Lu$_2$O$_6$W (space group P4$_2$/mnm) was studied in r²SCAN, where its volume equals 12.9 Å³/atom. Measurements on Lu2O6W (P2/c) find a volume of 11.96 Å³/atom (300 K, diffraction).
Al16AsP15 (space group P2/m) was studied in r²SCAN, where its net moment equals 0.00 μB/atom.
Within r²SCAN, the (011) face of Ba$_2$Bi$_6$O$_{27}$SrTa$_6$ (space group Immm) is found to have a surface energy of 1.02 J/m2.
Within r²SCAN+rVV10, a silver interstitial in HfMg$_2$Te$_4$ (space group Cmmm) (remark: may include the filling of a band) is found to have a binding energy of one added Ag atom of -0.89 eV.
Cs$_2$HfS$_4$SeZn$_2$ (space group C2/c) was studied in r²SCAN, where its energy of formation equals -1.38 eV/atom.
The (10$\bar{1}$2) face of OSn$_3$Zr$_5$ (space group P6$_3$/mcm) was studied in r²SCAN, where its work function equals 3.91 eV.
Ag$_3$S$_4$V (space group Pmc2$_1$) was studied in r²SCAN+rVV10, where its energy of the cheapest swap of two unlike atoms equals 2.49 eV.
Within HSE, germanium arsenide (GeAs) (space group C2/m) is found to have a calculated least direct gap of 1.83 eV and a calculated band gap with spin-orbit coupling of 1.78 eV. When GeAs (monoclinic layered, C2/m) is measured, the band gap is 0.8 eV (single crystal, 77 K, scanning tunnelling spectroscopy).
Within HSE, B$_{28}$LiN$_{28}$ (space group P$\bar{1}$) is found to have a calculated band gap of 1.27 eV.
BrCsMgTe (space group P$\bar{4}$2m) was studied in HSE, where its calculated least direct gap equals 3.43 eV.
Cu$_3$NaO$_{12}$Ti$_4$ (space group P$\bar{1}$) was studied in r²SCAN, where its largest atomic moment equals 0.63 μB, its magnetisation equals 0.00 T and its lead of parallel spins over the best other order equals -5 meV per magnetic atom.
The (010) face of BaP$_{10}$ (space group Cmc2$_1$) was studied in r²SCAN, where its surface energy equals 0.29 J/m2.
Within r²SCAN, cubic perovskite BaNbO$_3$ (space group Pm$\bar{3}$m) is found to have a density of 6.70 g/cm³, a cohesive energy of 6.51 eV/atom and a states at Fermi level of 0.249 per eV per atom.
Within r²SCAN+U, Mg3FeSi4O12 (space group Pm) is found to have a volume of 8.2 Å³/atom.
Cu$_3$Mg$_2$Rh (space group R$\bar{3}$m) was studied in r²SCAN, where its density equals 6.56 g/cm³, its energy above competing phases equals 14 meV/atom, its cohesive energy equals 3.64 eV/atom and its states at Fermi level equals 0.41 per eV per atom.
The (01$\bar{1}$5) face of N$_2$Ta$_2$Ti (space group R$\bar{3}$m) was studied in r²SCAN, where its work function equals 3.51 eV.